Simulation summary

1. tetragonal Cu2InGaS4 (I-4), point defect Zn_{Cu} (site 1 of 2), 1 in 8: GGA-PBE substitution energy 0.29 eV
2. vacancy-ordered double perovskite Cs2TeCl6 (Fm-3m): rSCAN (remark: doubtful: it includes the strain energy of another functional's geometry) E_form -1.51 eV/atom
3. orthorhombic Hf2V2TiN5 (Immm): PET-OMat-S (machine-learned potential) bulk modulus K 239 GPa
4. Ga2NP (P3m1), (11-20) surface, 3.6 Å film: PW91 (remark: doubtful: it includes the strain energy of another functional's geometry) surface energy 0.48 J/m^2
5. cubic perovskite BaZrO3: WC atomic volume 14.7 Å³/atom [measured: volume 14.73 Å³/atom (diffraction)]
6. cubic KInSn (F-43m), point defect Sn_{In}^0, 24-atom cell, from the pure elements: optB88-vdW (remark: doubtful: it includes the strain energy of another functional's geometry) formation energy E_f 0.00 eV
7. hexagonal WSiC2 (P6_3mc), (11-20) surface, 4.7 Å film: PET-OMat-S (machine-learned potential) surface energy 1.98 J/m^2
8. hexagonal MoRuN2 (P6_3/mmc), (11-20) surface, 5.7 Å film: r²SCAN+rVV10 N(E) within ~0.2 eV of EF 0.564 states/eV per atom
9. orthorhombic SiSn (Pmma), (001) surface, 12.1 Å film, hydrogen-capped: GGA-PBEsol excess energy per unit surface area vs. the bulk and free H2 molecules 0.821 J/m^2
10. orthorhombic K4SbP2 (Cmcm): PBE+D3(BJ) (remark: doubtful: it includes the strain energy of another functional's geometry) E_form -0.37 eV/atom
11. Si2N2O (Cmc21), (110) surface, 9.4 Å film: GGA-PBEsol ionization potential 6.74 eV
12. tetragonal Bi2O2S (I4/mmm): HSEsol calculated Eg 1.50 eV